First-principles data

SnGeSi2O8 (space group Pmmm, No. 47)
functional: r2SCAN+rVV10
remark: doubtful: it includes the strain energy of another functional's geometry
formation energy: -2.36 eV per atom

AlIn5As6 (space group Cm), -3% uniaxial strain along [010]
functional: vdW-DF2
calculated band gap: 0.00 eV

KScZr2O6 (potassium scandium zirconium oxide) (space group Amm2, No. 38)
functional: DFT (PBEsol)
formation energy: -3.10 eV per atom

Ru2Pd5Ge2Si2 (space group P3m1, No. 156)
functional: LAK
density of states within about 0.4 eV of the Fermi level: 0.451 states/eV per atom

intermetallic CoIr (space group P4/nmm, No. 129), P4/nmm ordering, 50% unlike pairs
functional: PET-OMat-S (machine-learned potential)
volume: 12.7 Å³ per atom

GeCrTe3 (space group R-3, No. 148), (0001)-plane biaxial strain: +2%, cell clamped out of plane
functional: PBE+D3(BJ)
largest spin moment on one atom: 2.837 μB
energy relative to the unstrained cell: 7.505 meV/atom
mean in-plane stress, positive in tension: 2.326 GPa
lab value: unstrained GeCrTe3 (layered van der Waals crystal, ferromagnetic, R-3): ordered moment 3 μB (single crystal, for Cr, 10 K, magnetization)

HfZr3Ti2N6 (space group Cm), +1% biaxial strain in the (001) plane
functional: DFT (PBEsol)
volume: 11.1 Å³ per atom

H2ZnSO5 (space group P-1, No. 2), (100)-plane biaxial strain: -3.6%, cell clamped out of plane
functional: HSE06@PBE
calculated smallest direct gap: 7.009 eV